Crystal & Space group & Case & Method & Remark & Result & measured \\
\hline
titanium tin platinum sulfide Ti$_2$SnPtS$_8$ & #156 & neutral Va$_{\mathrm{S}}$ (site 1 of 8), periodic cell with 36 atoms & r2SCAN0 & - & calculated widest gap near the Fermi level 1.159 eV; calculated gap between filled and empty levels 0.000 eV & - \\
Cs$_4$RbCuO$_2$Se & #123 & Ba$_{\mathrm{Rb}}$, substitution level 1/4 & PBEsol & - & calculated widest gap near the Fermi level 0.614 eV; calculated gap between filled and empty levels 0.000 eV & - \\
In$_4$Al$_3$P$_5$Sb$_2$ & #8 & - & HSE06 & - & calculated widest gap near the Fermi level 1.258 eV; calculated gap between filled and empty levels 1.258 eV & - \\
strontium vanadium oxide SrV$_2$O$_5$ & #59 & Cr$_{\mathrm{V}}$, substitution level 1/8 & r2SCAN+rVV10 & - & calculated widest gap near the Fermi level 0.614 eV; calculated gap between filled and empty levels 0.614 eV & - \\
Cl4Cs2I2Pd & I4/mmm, tetragonal & - & HSE06 & - & calculated widest gap near the Fermi level 1.712 eV; calculated gap between filled and empty levels 1.712 eV & - \\
α-PbO & P4/nmm & Ir substituting for Pb, 1 in 16 & rVV10 & doubtful & calculated widest gap near the Fermi level 0.426 eV & undoped PbO (tetragonal, P4/nmm): band gap 1.9 eV (indirect) \\
Ag2ZnSnS4 & I-42m & - & HSE06 & - & calculated widest gap near the Fermi level 1.399 eV; calculated gap between filled and empty levels 1.399 eV & - \\
strontium trisulfide & #41 & Lu$_{\mathrm{Sr}}$, 25% Lu-doped & HSE06 & - & calculated widest gap near the Fermi level 0.868 eV; calculated gap between filled and empty levels 0.868 eV; net spin moment of the cell 1 μB; largest spin moment on one atom 0.198 μB & - \\
cadmium mercury selenide Cd$_3$Hg$_2$Se$_5$ & #8 & - & LC-ωPBE & - & calculated widest gap near the Fermi level 5.326 eV; calculated gap between filled and empty levels 5.326 eV & - \\
chalcopyrite magnesium germanium phosphide & - & Se$_{\mathrm{Ge}}$, 12.5% Se-doped & MN12-SX & - & calculated widest gap near the Fermi level 0.747 eV; calculated gap between filled and empty levels 0.747 eV & undoped MgGeP2 (sphalerite, F-43m): band gap 2.0 eV \\
indium sulfide & #1 & Sb$_{\mathrm{S}}$ (site 2 of 3), substitution level 1/21 & HSE06+D3(BJ) & doubtful & calculated widest gap near the Fermi level 0.745 eV & undoped In2S3 (I41/amd): band gap 2.12 eV (powder, optical characterisation) \\
Al2Ge2O7 & P21/m & Sb substituting for Ge (site 1 of 2), 1 in 8 & HSE06 & - & calculated widest gap near the Fermi level 2.524 eV; calculated gap between filled and empty levels 1.410 eV; net spin moment of the cell 1 μB; largest spin moment on one atom 0.203 μB & - \\
Ba2Sc2O5 & P4/mmm & - & DD-r2SCANH & - & calculated widest gap near the Fermi level 3.621 eV; calculated gap between filled and empty levels 3.621 eV & - \\
barium lanthanum tin oxide BaLa$_2$SnO$_6$ & #14 & - & r2SCAN & - & calculated widest gap near the Fermi level 4.132 eV; calculated gap between filled and empty levels 4.132 eV & - \\
SrZrGeO5 & C2/c & neutral Li interstitial, 32-atom cell & r2SCAN+D3(BJ) & - & calculated widest gap near the Fermi level 4.317 eV; calculated gap between filled and empty levels 0.000 eV & - \\
Al6As5Sb & R3 & - & B1WC & - & calculated widest gap near the Fermi level 2.196 eV; calculated gap between filled and empty levels 2.196 eV & - \\
Zn$_6$Se$_5$Te & #8 & As$_{\mathrm{Se}}$ (site 3 of 5), substitution level 1/15 & LDA & - & calculated widest gap near the Fermi level 0.736 eV; calculated gap between filled and empty levels 0.000 eV & - \\
scandium indium gallium nitride ScIn$_4$GaN$_6$ & #143 & - & HSEsol & - & calculated widest gap near the Fermi level 1.854 eV; calculated gap between filled and empty levels 1.854 eV & - \\
CuInGeO$_4$ & #9 & Sn$_{\mathrm{Ge}}$, substitution level 1/4 & B3LYP & - & calculated widest gap near the Fermi level 1.312 eV; calculated gap between filled and empty levels 1.312 eV & - \\
HgZnC$_4$N$_4$S$_4$ & #1 & neutral C$_{\mathrm{N}}$, periodic cell with 28 atoms & PBEsol & doubtful: it relaxed to a cell whose proportions differ from the given one's by over 8% & calculated widest gap near the Fermi level 2.040 eV; calculated gap between filled and empty levels 0.344 eV & - \\
scheelite lutetium orthovanadate & - & - & MGGAC & - & calculated widest gap near the Fermi level 3.122 eV; calculated gap between filled and empty levels 3.122 eV & LuVO4 (I41/amd): band gap 3.87 eV (luminescence excitation spectra) \\
NiAs-type magnesium selenide & - & - & LDA & - & calculated widest gap near the Fermi level 2.192 eV; calculated gap between filled and empty levels 2.192 eV & MgSe (zincblende, F-43m): band gap 4.0 eV \\
tellurium dioxide & #15 & Se$_{\mathrm{Te}}$, substitution level 1/8 & rVV10 & - & calculated widest gap near the Fermi level 2.333 eV; calculated gap between filled and empty levels 2.333 eV & undoped TeO2 (α, P41212): optical gap 3.75 eV \\
tantalum ruthenium silicide Ta$_2$Ru$_3$Si$_2$ & #160 & Pt$_{\mathrm{Ru}}$ (site 1 of 3), substitution level 1/12 & HSE06 & - & calculated widest gap near the Fermi level 0.796 eV; calculated gap between filled and empty levels 0.000 eV & - \\